* AlB2-type ZrB2 (space group P6/mmm), -1.6% uniaxial strain along [1-100]: DFT-HSE06 volume per atom 10 Å^3/atom; vs expt.: unstrained ZrB2 (P6/mmm): volume = 10.18 Å³/atom (diffraction)
* AgCd$_2$Fe (space group P4/mmm), biaxial ε$_∥$ = +1%, (001) plane: DFT-PBEsol net magnetic moment μ 0.6 Bohr magnetons per atom